Simulation summary

PBEsol predicts that KB2BiO6 (space group R-3) (on the lattice of KB2SbO6) has a static relative permittivity of 8.
MACE-MPA-0 (machine-learned potential) gives TiNb3Si8 (space group Cm) a G_Hill of 76.23 GPa, an E_Hill of 198.7 GPa, a highest phonon frequency at q = 0 for the cell used in the calculation of 375.6 cm^-1, an alloy formation enthalpy from the Cmcm parent compounds NbSi2 and TiSi2 of -10.61 meV/atom, a Hill-averaged Poisson ratio of 0.303 and a longitudinal wave speed cL in a polycrystal of 7.231 km/s.
PBEsol predicts that Ga3NiRh2Zr3 (space group P-62m) has a lowest Γ-point phonon frequency excluding acoustic modes (imaginary reported as negative) of 113.2 cm^-1.
WC gives In8AuCu3 (space group Pm-3m) a density of states within about 0.4 eV of the Fermi energy of 0.328 states/eV per atom.
rVV10 predicts that InGaS3 (space group Cmc21) (-3% uniaxial strain along [100]) has a lowest Γ-point phonon frequency excluding acoustic modes (imaginary reported as negative) of 38.63 cm^-1.
PBEsol predicts that NbGa (space group Cmcm) has an electron-phonon resistivity at 300 K of 20 μΩ·cm.
HSE06 gives Al6WNbNi4 (space group C2/m) a calculated bandgap of 0.0 eV.
Experiment gives Mg2SiO4 (Pnma) a volume of 10.34 Å³/atom (diffraction). r2SCAN+D3(BJ)-ATM predicts that Mg2SiO4 (space group P-3m1) has an atomic volume of 10 Å^3/atom.
r2SCAN predicts that IrScMgSi (space group F-43m) has a lowest Γ-point phonon frequency excluding acoustic modes (imaginary reported as negative) of 145.6 cm^-1, a κl,avg (300 K) of 3.617 W/m·K and a Tr(κL)/3 at room temperature with zero isotopic mass variance of 3.649 W/m·K.
r2SCAN+D3(BJ) gives Mg2YSbO6 (space group R3) (on the lattice of YCd2SbO6) (remark: without LO-TO splitting) a highest phonon wavenumber at q = 0 (without LO–TO splitting) of 626 cm^-1.
r2SCAN+D3(BJ)-ATM predicts that In2Zn2CdO6 (space group R3m) (-1.5% biaxial strain in the (11-20) plane) has an atomic volume of 13 Å^3/atom.
PET-OMAD-S (machine-learned potential) predicts that Al3InAsSb3 (space group R3m) has a ΔEf of -0.1 eV/atom.
r2SCAN gives L12 Pd3Fe a lowest Γ-point phonon frequency excluding acoustic modes (imaginary reported as negative) of 130.7 cm^-1.
PET-MAD-S 1.6 (machine-learned potential) gives Al2InGaAsSb3 (space group Amm2) a G_Hill of 26.11 GPa, an E_Hill of 66.68 GPa, a Hill-averaged Poisson ratio of 0.277, a Vickers hardness (empirical model) of 3.942 GPa, a longitudinal wave speed cL in a polycrystal of 4.177 km/s and a shear sound speed (polycrystalline) of 2.320 km/s.
PET-OMat-S+D3(BJ) (machine-learned potential) predicts that Mg3HgSe2Te2 (space group R3m) has a K0 of 42 GPa.
vdW-DF-cx gives Ag5La (space group F-43m) an atomic volume of 20 Å^3/atom.